DFT (r2SCAN) gives orthorhombic BaNiPbSn3 [Cmcm] a volume of 26 Å³/atom. DFT (r2SCAN) predicts that tetragonal AlAuSe4Zn2 [I-4] has a volume of 23 Å³/atom. DFT (r2SCAN) predicts that tetragonal As2Ba2O2Zn3 [I4/mmm] has a volume of 19 Å³/atom. r2SCAN+U predicts that CrO2H [R-3m] has a volume of 8 Å³/atom. In the lab, CrO2H (Pmn21) shows a volume of 7.82 Å³/atom (diffraction). r2SCAN+rVV10 gives fluorite-type LuH2 [Fm-3m] a volume of 10 Å³/atom. Experimentally, LuH2 (Fm-3m) has a volume of 10.62 Å³/atom (diffraction). r2SCAN+rVV10 predicts that trigonal BaNa2O2 [P-3m1] has a volume of 17 Å³/atom. hybrid DFT (HSE06) gives orthorhombic BaNNbO2 [Pmma] a volume of 14 Å³/atom. DFT (PBEsol) predicts that PtTiO4 [I41md] has a volume of 11 Å³/atom. r2SCAN+rVV10 predicts that MgZnAsF [Cmcm] has a volume of 18 Å³/atom. r2SCAN+rVV10 predicts that trigonal CdKLiTe2 [P3m1] has a volume of 31 Å³/atom. DFT (r2SCAN) gives tetragonal CuGeZr [P4/nmm] a volume of 16 Å³/atom. DFT (PBE) gives orthorhombic Pd2RuTa2 [Immm] a volume of 16 Å³/atom. r2SCAN+rVV10 predicts that orthorhombic INi2Y2 [Cmcm] has a volume of 23 Å³/atom. DFT (r2SCAN) predicts that tetragonal Cu2MgS4Sn [I-4] has a volume of 20 Å³/atom. DFT (r2SCAN) gives rhombohedral Cu3Rh3Sc2Y7 [R3] a volume of 23 Å³/atom. DFT (r2SCAN) predicts that CsCl-type LiTl has a volume of 20 Å³/atom. In the lab, it shows a volume of 20.07 Å³/atom (diffraction). DFT (r2SCAN) predicts that K2UZrO6 [Fm-3m] has a volume of 15 Å³/atom. hybrid DFT (HSE06) predicts that monoclinic Hg2O5Si2 [C2] has a volume of 19 Å³/atom. DFT (r2SCAN) gives orthorhombic Cd2Hg2Na11 [Cmm2] a volume of 32 Å³/atom. DFT (PBEsol) gives rhombohedral H6RhTh [R-3m] a volume of 8 Å³/atom. DFT (r2SCAN) predicts that orthorhombic B2RhTi2 [Pbam] has a volume of 11 Å³/atom. r2SCAN+rVV10 predicts that rhombohedral KTe2Tl [R-3m] has a volume of 35 Å³/atom. DFT (r2SCAN) predicts that orthorhombic OsTa2Tc2Zr [Pmma] has a volume of 16 Å³/atom. DFT (r2SCAN) predicts that hexagonal Bi2Hf3ReZr3 [P-62m] has a volume of 22 Å³/atom. DFT (r2SCAN) gives rhombohedral In6O12W [R-3] a volume of 12 Å³/atom. When In6O12W (R-3) is measured, the volume is 12.19 Å³/atom (diffraction). DFT (r2SCAN) gives cubic Ag2O [Pn-3m] a volume of 18 Å³/atom. As measured, it has a volume of 17.50 Å³/atom (diffraction). r2SCAN+rVV10 predicts that tetragonal Al2LiTe4Tl [I422] has a volume of 29 Å³/atom. DFT (r2SCAN) predicts that Sb2O2BrCl [Pm] has a volume of 25 Å³/atom. r2SCAN+rVV10 predicts that Ca3InN [Pm-3m] has a volume of 24 Å³/atom. optB86b-vdW predicts that ilmenite O3SnTi has a volume of 15 Å³/atom. DFT (r2SCAN) gives monoclinic Br3OW [C2/m] (NSP calculation) a volume of 27 Å³/atom. DFT (r2SCAN) gives Ca4In3Ge4 [C2/m] a volume of 24 Å³/atom.